Simulation summary

[rSCAN] zinc blende SiGe, +1% strain along the [110] axis, no transverse cell relaxation: ΔE vs. the undeformed cell = 1.167 meV per atom, tension-positive uniaxial stress = 1.736 GPa
[SevenNet-l3i5 (machine-learned potential)] Sn5SSe3Te in R3m, +1.5% strain along the [0001] axis, no transverse cell relaxation (remark: doubtful: a control may not isolate what it is meant to, or may not be quite as described): softest optical mode frequency at q = 0 (negative if unstable) = 29.19 cm-1
[r²SCAN+D3(BJ)-ATM] Cs2MgBr4 in I4/mmm: volume = 36.3 A^3/atom
[hybrid DFT (HSE06)] magnesium aluminum oxide spinel in Fd-3m, +0.8% [110] uniaxial strain: computed direct band gap = 7.150 eV
[rMS-RPBEl] SrCu3Zn2 in P6/mmm, on the lattice of SrRh3Zn2: average DOS within approximately ±0.2 eV of the Fermi level = 0.341 states/eV per atom
[DFT-PBEsol] Zn3SnSeTe3 in P4/mmm (remark: without LO-TO splitting): ω_max(Γ) = 182 cm-1
[hybrid DFT (HSE06)] gamma′-tetranickel nitride, ε_biax = -2.4% in the (001) plane, all other strains zero (remark: doubtful: the cells may be in different spin or electronic states, so their differences needn't come from the stated change): average DOS within approximately ±0.2 eV of the Fermi level = 0.312 states/eV per atom, spin polarization near EF = -37.34 %, maximum local spin moment = 1.039 Bohr magnetons, ΔE vs. the undeformed cell = -56.38 meV per atom, mean in-plane stress σ∥ (positive = tensile) = -13.84 GPa
[SCAN] Pt2CdZn in Pmmm: volume = 15.3 A^3/atom; vs lab value: Pt2CdZn (P4/mmm): volume 15.22 Å³/atom (diffraction)
[PET-MAD-S 1.6 (machine-learned potential)] Pb3SiGe4 in Amm2: B0 = 49 GPa
[rev-vdW-DF2] GaS (gallium monosulfide) in R-3m (remark: without LO-TO splitting): ω_max(Γ) = 354 cm-1; vs lab value: GaS (3R rhombohedral R-3m): highest zone-centre phonon 362 cm⁻¹ (film, Raman)
[DFT-PBEsol] Pd4InGa3Sn4 in P-43m: average DOS within approximately ±0.4 eV of the Fermi level = 0.363 states/eV per atom, maximum zone-centre vibrational frequency of the computational cell = 192.5 cm-1, PdInSn–PdGaSn mixing energy (F-43m endmembers as reference) = 6.300 meV per atom
[DFT (r2SCAN)] MgAg2SiS4 in I-42m, at 2 GPa: softest optical mode frequency at q = 0 (negative if unstable) = 47.26 cm-1, orientationally averaged electronic relative permittivity εr,∞ = 5.338, orientationally averaged refractive index in the long-wavelength limit = 2.310, extraordinary minus ordinary refractive index = 0.149
[DFT-PBEsol] MgTaGe in P4/nmm: softest optical mode frequency at q = 0 (negative if unstable) = 125.7 cm-1, phonon-limited basal-plane resistivity at 300 K = 14.38 μΩ cm, phonon-induced electrical resistivity in the c direction at 300 K = 151.7 μΩ cm, electron-phonon mass enhancement parameter λ = 0.297, electron mean free path at 300 K = 9.502 nm
[hybrid DFT (HSE06)] V3Au5 in Amm2: computed Eg = 0.00 eV
[hybrid DFT (HSE06)] PbHg2ZnS4 in I-42m: computed direct band gap = 2.202 eV
[DFT-PBEsol] In2AlPSb2 in Cm, at 1 GPa (remark: without LO-TO splitting): ω_max(Γ) = 414 cm-1
[PET-MAD-S 1.6 (machine-learned potential)] W6MoSn in Pm-3: B0 = 222 GPa
[SevenNet-0 (machine-learned potential)] TiTaSb in I4/mmm, +3.6% shear strain between [001] and [110]: softest optical mode frequency at q = 0 (negative if unstable) = 60.55 cm-1
[DFT (r2SCAN)] RbGaF3 in P-1: enthalpy of formation = -2.80 eV atom⁻¹
[r²SCAN+rVV10] Sn4F4I3Br in Cm: hole effective mass (harmonic mean over directions) = 0.998 mₑ
[DFT-PBEsol] LiO in P-62m, +1% uniaxial strain along [1-100]: computed direct band gap = 2.830 eV; vs lab value: unstrained LiO (P63/mmc): optical gap 3.0 eV (powder, 295 K, UV/Vis diffuse reflectance)
[HSE12+SOC] ZrMoC2 in P6_3/mmc: average DOS within approximately ±0.2 eV of the Fermi level = 0.021 states/eV per atom
[DFT (r2SCAN)] InGaAlSb3 in C222_1: hole effective mass (harmonic mean over directions) = 0.106 mₑ
[PET-OMAD-S (machine-learned potential)] Sc2AuCuGe2 in P3m1: enthalpy of formation = -0.75 eV atom⁻¹
[r²SCAN+D3(BJ)] Sr3Bi2Se6 in R-3m: computed direct band gap = 0.994 eV
[AM05] Rh5Ni in P4/mmm, +1% [001] uniaxial strain: average DOS within approximately ±0.2 eV of the Fermi level = 1.464 states/eV per atom, ΔE vs. the undeformed cell = 1.098 meV per atom, tension-positive uniaxial stress = 2.645 GPa
[DFT (r2SCAN)] Ba4Ta2O9 in P6_3/m (remark: without LO-TO splitting): ω_max(Γ) = 804 cm-1
[DFT-PBEsol] Ca4Cu3AuGa2 in Cm, biaxial ε∥ = +2%, (001) plane (remark: without LO-TO splitting): ω_max(Γ) = 205 cm-1
[DFT-PBEsol] CaSc2ZrO6 in R3: volume = 12.3 A^3/atom
[DFT-PBEsol] KTaF6 (potassium hexafluorotantalate(V)) in Fm-3m, same cell size and shape as TlTaF6 (remark: doubtful: two programs disagree under PBEsol): softest optical mode frequency at q = 0 (negative if unstable) = 33.72 cm-1
[hybrid DFT (HSE06)] Sc2GaAlN4 in P4/mmm, at 7.5 GPa: unit-cell parameter a = 3.037 Å, lattice parameter c = 8.617 Å, crystallographic density Dx = 5.070 g cm⁻³, avg. NN distance rNN = 2.117 Å, d_min(N–first shell) = 2.087 Å, largest N–ligand distance in the first coordination shell = 2.222 Å
[hybrid DFT (HSE06)] Al4Si in I4/m: average DOS within approximately ±0.2 eV of the Fermi level = 0.373 states/eV per atom